Calculated properties

Crystal, Space group, System, Method, Remark, Result, observed
rhombohedral Sb, R-3m, "(11-20) surface, 4.4 Å film", r2SCAN, -, average DOS within approximately ±0.2 eV of the Fermi level 0.256 states/eV per atom, -
monoclinic ZrBr₄, P2/c, -, HSE06, -, calculated band gap 3.8 eV, -
monoclinic ZrTaS₄, P2/m, -, LDA, -, average DOS within approximately ±0.2 eV of the Fermi level 0.346 states/eV per atom, -
trigonal YSc₃Al₂N₆, P3m1, "substitutional C impurity at the N site (C_N) (site 5 of 6), 16.7% C doping", TPSS, -, calculated energy of the lowest unoccupied state relative to the highest occupied state 0.000 eV, -
TaGeSi, C2, -, PBE, doubtful: it includes the strain energy of another functional's geometry, ΔHf -0.3 eV/atom, -
hexagonal NaIn₂, P6/mmm, "neutral interstitial B atom (Bᵢ), 36-atom supercell", WC, -, average DOS within approximately ±0.4 eV of the Fermi level 0.400 states/eV per atom, -
tetragonal Rb₂FCl, P4/mbm, -, PBE, -, average high-frequency dielectric constant 2.305, -
rhombohedral InAl₄Sb₅, R3m, -, revPBE, -, hole effective mass mh* harmonically averaged over directions 0.160 mₑ, -
tetragonal Cu₂ZnSnS₄, I4̄, "substitutional Al impurity at the Sn site (Al_Sn), 1 of 4 replaced", PBEsol, -, calculated largest eigenvalue gap in the neighborhood of the Fermi level 0.307 eV; calculated energy of the lowest unoccupied state relative to the highest occupied state 0.000 eV, -
tetragonal RhO₂(100) slab, P4₂/mnm, 11.2-Å-thick slab, PBE, -, average DOS within approximately ±0.2 eV of the Fermi level 0.836 states/eV per atom, -
ScZn12, C2/m, "neutral Zn vacancy (14-fold site), 26-atom cell, Zn-rich", PBEsol, -, defect formation enthalpy ΔHf 1.0 eV, -
tetragonal NbC, I4/mmm, "neutral interstitial N atom (Nᵢ), biaxially strained by +1.6% in the (001) plane, supercell of 32 atoms, carbon-rich", PBE, doubtful: it includes the strain energy of another functional's geometry, defect formation enthalpy ΔHf 3.4 eV, -
FeB-type YNi(001) slab, Pnma, 8.1-Å-thick slab, PBE, doubtful: it includes the strain energy of another functional's geometry, surface energy γ 1.3 J/m², -
Li4H3O3Br, P21/m, -, HSE06@PBE, -, calculated band gap 6.1 eV, -
monoclinic TaWTi₆C₈, P2/m, -, SevenNet-l3i5 (machine-learned potential), -, G_Hill 161.0 GPa; E_Hill 400.0 GPa; highest Γ-point phonon frequency of the simulation cell 708.4 1/cm; ΔE_mix vs. R3̄m WTi₃C₄ and R3̄m TaTi₃C₄ 4.195 meV atom⁻¹; Poisson's ratio (Voigt–Reuss–Hill average) 0.242; vL (polycrystal) 7.960 km s⁻¹, -
t-ZrO₂(100) slab, -, 9.0-Å-thick slab, LAK, doubtful: it includes the strain energy of another functional's geometry, surface energy γ 1.6 J/m², "ZrO2 (tetragonal, P42/nmc): mean surface energy 0.9 J/m² (nanostructure, surface enthalpy, nanocrystalline samples, area from XRD crystallite size, oxide melt solution calorimetry)"
monoclinic NbWS₂Se₂, Cm, "two-dimensional (2D) nanosheet, 1-layer slab", LDA, doubtful, electron work function 6.0 eV, -
rhombohedral InGaO₃(0001) slab, R3̄, 19.1-Å-thick slab, HSE06@PBE, -, calculated band gap 3.0 eV, "bulk InGaO3 (β-Ga2O3 type, C2/m): band gap 3.3 eV (approximate)"
KCaCO3F, P-6m2, "(11-20) surface, 12.9 Å film", r2SCAN+D3(BJ)-ATM, -, surface energy γ 0.6 J/m², -
TiRu2NbO8, Cmm2, "neutral Ru vacancy (site 1 of 2), 24-atom cell, from the pure elements", PBEsol, -, defect formation enthalpy ΔHf 3.6 eV, -
alpha-cristobalite SiO₂(001) slab, -, 10.6-Å-thick slab, vdW-DF-cx, -, ionisation energy 8.2 eV, SiO2 (amorphous): ionisation energy 9.4 eV
trigonal Sn₂S₂SeTe, P3m1, "substitutional P impurity at the S site (P_S) (site 3 of 4), 1 of 12 replaced", PBE+D3(BJ), -, average DOS within approximately ±0.4 eV of the Fermi level 0.259 states/eV per atom, -
tetragonal Ca₃BN₃(110) slab, P4/mmm, 10.0-Å-thick slab, SevenNet-0+D3(BJ) (machine-learned potential), -, surface energy γ 0.8 J/m², -
lonsdaleite-type Sn(0001) slab, -, "H-passivated thin film, t = 3.8 Å", PBEsol, -, calculated band gap 0.7 eV, bulk Sn (Fd-3m): band gap 0 eV (at an unstated temperature)